Computed values

## tetragonal SrCd2PtPb (space group I4mm)
MACE-MPA-0 (machine-learned potential) results
shear modulus (VRH average): 14.51 GPa
Young's modulus (Voigt–Reuss–Hill average): 38.95 GPa
elastic tensor component C11: 48.06 GPa
elastic tensor component C12: 36.53 GPa
elastic tensor component C13: 35.07 GPa
elastic tensor component C33: 63.31 GPa

## orthorhombic SrCaPd2O6 (space group Amm2)
DFT (PBEsol) results
shear modulus (VRH average): 73.35 GPa
Young's modulus (Voigt–Reuss–Hill average): 189.6 GPa
largest normal-mode wavenumber at the simulation cell's Brillouin-zone center: 625.4 1/cm
energy of mixing ΔE_mix (reference states: CaPdO3 and SrPdO3, both in space group Cmcm): 6.544 meV atom⁻¹
Poisson's ratio (Voigt–Reuss–Hill average): 0.292
longitudinal wave velocity of the polycrystalline aggregate: 6.315 km s⁻¹

## rhombohedral PbLa2SnO6 (space group R3)
MACE-MPA-0 (machine-learned potential) results
shear modulus (VRH average): 32.68 GPa
Young's modulus (Voigt–Reuss–Hill average): 88.46 GPa
elastic tensor component C11: 173.9 GPa
elastic tensor component C12: 107.3 GPa
elastic tensor component C13: 76.98 GPa
elastic tensor component C33: 99.47 GPa

## MoZrCrRu (space group P4mm)
MACE-MPA-0 (machine-learned potential) results
shear modulus (VRH average): 61.89 GPa
Young's modulus (Voigt–Reuss–Hill average): 168.2 GPa
elastic tensor component C11: 296.9 GPa
elastic tensor component C12: 139.7 GPa
elastic tensor component C13: 154.9 GPa
elastic tensor component C33: 294.8 GPa

## tetragonal LiCuIn2Te4 (space group I-42m)
PET-OMat-S (machine-learned potential) results
shear modulus (VRH average): 14.88 GPa
Young's modulus (Voigt–Reuss–Hill average): 38.69 GPa
elastic tensor component C11: 45.66 GPa
elastic tensor component C12: 26.78 GPa
elastic tensor component C13: 25.67 GPa
elastic tensor component C33: 43.28 GPa

## tetragonal LaY2ZrO (space group P4/mmm)
SevenNet-0 (machine-learned potential) results
remark: doubtful: it relaxed to a cell whose proportions differ from the given one's by over 8%
shear modulus (VRH average): 22.12 GPa
Young's modulus (Voigt–Reuss–Hill average): 59.44 GPa
elastic tensor component C11: 92.82 GPa
elastic tensor component C12: 46.21 GPa
elastic tensor component C13: 48.98 GPa
elastic tensor component C33: 96.03 GPa

## rhombohedral YInCu2O4 (space group R-3m), (1,1) superlattice
DFT (PBEsol) results
shear modulus (VRH average): 34.29 GPa
Young's modulus (Voigt–Reuss–Hill average): 94.64 GPa
elastic tensor component C11: 180.8 GPa
elastic tensor component C12: 76.02 GPa
elastic tensor component C13: 102.7 GPa
elastic tensor component C33: 309.7 GPa

## trigonal SrH2CdO2Cl2 (space group P3m1)
MACE-MPA-0 (machine-learned potential) results
shear modulus (VRH average): 10.27 GPa
Young's modulus (Voigt–Reuss–Hill average): 27.65 GPa
elastic tensor component C11: 64.42 GPa
elastic tensor component C12: 33.06 GPa
elastic tensor component C13: 18.23 GPa
elastic tensor component C33: 30.24 GPa

## tetragonal BaMg2CdGa (space group I4mm)
PET-MAD-S 1.6 (machine-learned potential) results
shear modulus (VRH average): 15.79 GPa
Young's modulus (Voigt–Reuss–Hill average): 41.03 GPa
elastic tensor component C11: 55.34 GPa
elastic tensor component C12: 16.86 GPa
elastic tensor component C13: 30.14 GPa
elastic tensor component C33: 41.58 GPa

## HfTiC (space group Fmmm)
PET-OMat-S (machine-learned potential) results
shear modulus (VRH average): 113.3 GPa
Young's modulus (Voigt–Reuss–Hill average): 281.3 GPa
Poisson's ratio (Voigt–Reuss–Hill average): 0.242
longitudinal wave velocity of the polycrystalline aggregate: 5.779 km s⁻¹
transverse acoustic velocity vT in polycrystalline form: 3.373 km s⁻¹
Debye temperature from elastic wave velocities: 470.6 K

## V6PtMg (space group Pm-3)
MACE-MPA-0 (machine-learned potential) results
shear modulus (VRH average): 45.37 GPa
Young's modulus (Voigt–Reuss–Hill average): 122.7 GPa
elastic tensor component C11: 211.5 GPa
elastic tensor component C12: 101.3 GPa
elastic tensor component C44: 39.83 GPa
Poisson's ratio (Voigt–Reuss–Hill average): 0.352

## MgHfZn4 (space group P6/mmm)
PET-OMAD-S (machine-learned potential) results
shear modulus (VRH average): 45.11 GPa
Young's modulus (Voigt–Reuss–Hill average): 112.9 GPa
elastic tensor component C11: 180.2 GPa
elastic tensor component C12: 47.47 GPa
elastic tensor component C13: 29.65 GPa
elastic tensor component C33: 122.2 GPa

## triclinic MgCd4Se4S (space group P1)
PET-OMAD-S+D3(BJ) (machine-learned potential) results
shear modulus (VRH average): 13.34 GPa
Young's modulus (Voigt–Reuss–Hill average): 37.08 GPa
largest normal-mode wavenumber at the simulation cell's Brillouin-zone center: 346.1 1/cm
energy of mixing ΔE_mix (reference states: MgCd4S5 and MgCd4Se5, both in space group I-4): 0.017 meV atom⁻¹
Poisson's ratio (Voigt–Reuss–Hill average): 0.389
longitudinal wave velocity of the polycrystalline aggregate: 3.754 km s⁻¹

## tetragonal PtCo2Si2 (space group P4/mbm)
MACE-MPA-0 (machine-learned potential) results
shear modulus (VRH average): 67.92 GPa
Young's modulus (Voigt–Reuss–Hill average): 185.7 GPa
elastic tensor component C11: 326.1 GPa
elastic tensor component C12: 216.0 GPa
elastic tensor component C13: 167.3 GPa
elastic tensor component C33: 349.8 GPa

## monoclinic Cs2SrCd2S4 (space group C2/m)
SevenNet-l3i5 (machine-learned potential) results
shear modulus (VRH average): 11.80 GPa
Young's modulus (Voigt–Reuss–Hill average): 30.38 GPa
Poisson's ratio (Voigt–Reuss–Hill average): 0.288
longitudinal wave velocity of the polycrystalline aggregate: 3.099 km s⁻¹
transverse acoustic velocity vT in polycrystalline form: 1.692 km s⁻¹
Debye temperature from elastic wave velocities: 177.6 K

## cubic Ta3Ni (space group Pm-3n)
DFT (PBEsol) results
shear modulus (VRH average): 102.8 GPa
Young's modulus (Voigt–Reuss–Hill average): 266.5 GPa
elastic tensor component C11: 437.2 GPa
elastic tensor component C12: 108.8 GPa
elastic tensor component C44: 74.38 GPa
largest normal-mode wavenumber at the simulation cell's Brillouin-zone center: 271.4 1/cm

## Ta2HfB6 (space group P6/mmm)
SevenNet-0 (machine-learned potential) results
shear modulus (VRH average): 92.31 GPa
Young's modulus (Voigt–Reuss–Hill average): 251.6 GPa
elastic tensor component C11: 471.5 GPa
elastic tensor component C12: 268.3 GPa
elastic tensor component C13: 218.7 GPa
elastic tensor component C33: 411.4 GPa

## hexagonal Ta5MoN6 (space group P-6)
DFT (PBEsol) results
shear modulus (VRH average): 166.3 GPa
Young's modulus (Voigt–Reuss–Hill average): 426.3 GPa
elastic tensor component C11: 512.1 GPa
elastic tensor component C12: 244.0 GPa
elastic tensor component C13: 189.5 GPa
elastic tensor component C33: 659.5 GPa

## MoNiGe (space group P-6m2)
SevenNet-0 (machine-learned potential) results
shear modulus (VRH average): 52.83 GPa
Young's modulus (Voigt–Reuss–Hill average): 147.0 GPa
elastic tensor component C11: 291.5 GPa
elastic tensor component C12: 199.0 GPa
elastic tensor component C13: 184.4 GPa
elastic tensor component C33: 310.0 GPa

## Zn3PI3 (space group Pm)
PET-MAD-S 1.6+D3(BJ) (machine-learned potential) results
shear modulus (VRH average): 17.69 GPa
Young's modulus (Voigt–Reuss–Hill average): 44.69 GPa
Poisson's ratio (Voigt–Reuss–Hill average): 0.263
longitudinal wave velocity of the polycrystalline aggregate: 3.324 km s⁻¹
transverse acoustic velocity vT in polycrystalline form: 1.885 km s⁻¹
Debye temperature from elastic wave velocities: 203.2 K

## BaCa2I2Br4 (space group C2)
PET-MAD-S 1.6 (machine-learned potential) results
shear modulus (VRH average): 6.14 GPa
Young's modulus (Voigt–Reuss–Hill average): 16.78 GPa
largest normal-mode wavenumber at the simulation cell's Brillouin-zone center: 215.7 1/cm
energy of mixing ΔE_mix (reference states: BaCa2Br6 and BaCa2I6, both in space group P-31m): -3.312 meV atom⁻¹
Poisson's ratio (Voigt–Reuss–Hill average): 0.366
longitudinal wave velocity of the polycrystalline aggregate: 2.800 km s⁻¹

## orthorhombic W2PtNi (space group Pmm2)
MACE-MPA-0 (machine-learned potential) results
shear modulus (VRH average): 103.9 GPa
Young's modulus (Voigt–Reuss–Hill average): 279.3 GPa
Poisson's ratio (Voigt–Reuss–Hill average): 0.345
longitudinal wave velocity of the polycrystalline aggregate: 4.974 km s⁻¹
transverse acoustic velocity vT in polycrystalline form: 2.421 km s⁻¹
Debye temperature from elastic wave velocities: 331.6 K

## YNi4Ge (space group Cmmm)
MACE-MPA-0 (machine-learned potential) results
shear modulus (VRH average): 68.43 GPa
Young's modulus (Voigt–Reuss–Hill average): 178.0 GPa
Poisson's ratio (Voigt–Reuss–Hill average): 0.301
longitudinal wave velocity of the polycrystalline aggregate: 5.562 km s⁻¹
transverse acoustic velocity vT in polycrystalline form: 2.969 km s⁻¹
Debye temperature from elastic wave velocities: 408.4 K

## orthorhombic LuAuOS (space group Cmme)
DFT (PBEsol) results
shear modulus (VRH average): 35.85 GPa
Young's modulus (Voigt–Reuss–Hill average): 96.05 GPa
Poisson's ratio (Voigt–Reuss–Hill average): 0.340
longitudinal wave velocity of the polycrystalline aggregate: 3.748 km s⁻¹
transverse acoustic velocity vT in polycrystalline form: 1.847 km s⁻¹
Debye temperature from elastic wave velocities: 242.1 K

## orthorhombic Au3PSe4 (space group Pmn2_1)
DFT (PBEsol) results
shear modulus (VRH average): 9.84 GPa
Young's modulus (Voigt–Reuss–Hill average): 27.55 GPa
Poisson's ratio (Voigt–Reuss–Hill average): 0.400
longitudinal wave velocity of the polycrystalline aggregate: 2.647 km s⁻¹
transverse acoustic velocity vT in polycrystalline form: 1.083 km s⁻¹
Debye temperature from elastic wave velocities: 128.0 K

## tetragonal LiBaP (space group P4/nmm)
DFT (PBEsol) results
shear modulus (VRH average): 24.09 GPa
Young's modulus (Voigt–Reuss–Hill average): 60.08 GPa
elastic tensor component C11: 78.80 GPa
elastic tensor component C12: 15.14 GPa
elastic tensor component C13: 27.35 GPa
elastic tensor component C33: 59.32 GPa

## Mg2HfO4 (space group C2/m)
DFT (r2SCAN) results
shear modulus (VRH average): 66.38 GPa
Young's modulus (Voigt–Reuss–Hill average): 173.2 GPa
Poisson's ratio (Voigt–Reuss–Hill average): 0.304
longitudinal wave velocity of the polycrystalline aggregate: 6.572 km s⁻¹
transverse acoustic velocity vT in polycrystalline form: 3.484 km s⁻¹

## tetragonal CuHg2GaTe4 (space group I-42m)
DFT (PBEsol) results
shear modulus (VRH average): 18.72 GPa
Young's modulus (Voigt–Reuss–Hill average): 49.74 GPa
elastic tensor component C11: 62.78 GPa
elastic tensor component C12: 40.29 GPa
elastic tensor component C13: 40.91 GPa
elastic tensor component C33: 65.10 GPa

## In3Ga5P8 (space group P3m1)
PET-OMat-S (machine-learned potential) results
shear modulus (VRH average): 38.63 GPa
Young's modulus (Voigt–Reuss–Hill average): 97.10 GPa
elastic tensor component C11: 118.7 GPa
elastic tensor component C12: 43.24 GPa
elastic tensor component C13: 32.11 GPa
elastic tensor component C33: 147.6 GPa

## roquesite (copper indium sulfide)
PET-OMAD-S (machine-learned potential) results
shear modulus (VRH average): 22.35 GPa
Young's modulus (Voigt–Reuss–Hill average): 60.80 GPa
elastic tensor component C11: 87.87 GPa
elastic tensor component C12: 63.50 GPa
elastic tensor component C13: 65.07 GPa
elastic tensor component C33: 89.68 GPa

## tetragonal AgGa3As2Se2 (space group P-4m2)
DFT (PBEsol) results
shear modulus (VRH average): 26.98 GPa
Young's modulus (Voigt–Reuss–Hill average): 70.92 GPa
elastic tensor component C11: 107.4 GPa
elastic tensor component C12: 30.53 GPa
elastic tensor component C13: 50.81 GPa
elastic tensor component C33: 93.52 GPa

## beta-gallium nitride
PET-OMAD-S (machine-learned potential) results
shear modulus (VRH average): 99.98 GPa
Young's modulus (Voigt–Reuss–Hill average): 252.9 GPa
elastic tensor component C11: 260.4 GPa
elastic tensor component C12: 138.8 GPa
elastic tensor component C44: 139.5 GPa
Poisson's ratio (Voigt–Reuss–Hill average): 0.265
experimental value: C11 = 285 GPa (4.7 K, picosecond acoustics); GaN (F-43m): Young's modulus = 293 GPa (film, Berkovich nanoindentation), C12 = 149 GPa (film, 515 nm, 295 K, surface Brillouin scattering), C44 = 157.7 GPa (film, 515 nm, 295 K, surface Brillouin scattering); GaN (P63mc): shear modulus = 123 GPa (isotropic average of measured elastic constants), Poisson's ratio = 0.183 (298 K)